Within DFT (r2SCAN), Ba4Ti3O10 (Cmce, orthorhombic) (at a pressure of 9 GPa) is found to have a volume of 13.1 Å^3/atom.
Within PET-OMat-S (machine-learned potential), SnWO5 (Pm, monoclinic) (ε_biax = +0.5% in the (001) plane) is found to have a volume of 14.4 Å^3/atom.
Within r2SCAN+rVV10, ordered W0.5Mo0.5O3 (P21/m, monoclinic) (ε_biax = +2% in the (001) plane) is found to have a volume of 12.4 Å^3/atom.
AuAg3In (R3m, rhombohedral) (ε_biax = +0.75% in the (0001) plane) was studied in DFT (PBEsol), where its volume equals 18.0 Å^3/atom.
CsCl-type IrGa (Pm-3m, cubic) was studied in DFT (PBE), where its volume equals 14.3 Å^3/atom. In the lab, it shows a volume of 13.55 Å³/atom (diffraction).
alpha-lithium aluminate (ε_biax = +0.5% in the (0001) plane) was studied in PET-OMat-S (machine-learned potential), where its volume equals 8.3 Å^3/atom. Measurements on unstrained LiAlO2 (P41212) find a volume of 10.43 Å³/atom (345 K, diffraction).
LiNbO2 (P3m1) was studied in SevenNet-l3i5 (machine-learned potential), where its volume equals 10.6 Å^3/atom. When LiNbO2 (P63/mmc) is measured, the volume is 9.66 Å³/atom (diffraction).
Mg3FeTe4 (P-4m2) (+3.6% biaxial strain in the (110) plane) was studied in MACE-MPA-0 (machine-learned potential), where its volume equals 33.6 Å^3/atom.
HT-clinoenstatite magnesium metasilicate (ε_biax = +1.5% in the (001) plane) was studied in PW91, where its volume equals 11.3 Å^3/atom. In experiments on unstrained MgSiO3 (Pbca), the volume is 10.42 Å³/atom (diffraction).
Within DFT (PBEsol), In5GaSb3As3 (Cm, monoclinic) is found to have a volume of 30.3 Å^3/atom.
Within DFT (PBEsol), InScAl4N6 (P3m1) is found to have a volume of 11.9 Å^3/atom.
Cu3Au-type PdAu3 was studied in RPBE, where its volume equals 17.9 Å^3/atom.
tantalum pentoxide (Cmmm, orthorhombic) (uniaxial [100] strain of +1.6%) was studied in DFT (r2SCAN), where its volume equals 14.0 Å^3/atom. Experiment gives unstrained Ta2O5 (Pmmm) a volume of 12.73 Å³/atom (diffraction).
Within DFT (PBEsol), ordered Ga0.125Al0.875As0.5Sb0.5 (Cm, monoclinic) is found to have a volume of 25.9 Å^3/atom.
RuCo2NiSi8 (P2/m, monoclinic) (ε_biax = -0.5% in the (001) plane) was studied in GFN1-xTB (tight binding), where its volume equals 14.5 Å^3/atom.
white tin (tin) (uniaxial [110] strain of -0.8%) was studied in DFT (PBE), where its volume equals 28.3 Å^3/atom. In experiments on unstrained Sn (I41/amd), the volume is 27.05 Å³/atom (diffraction).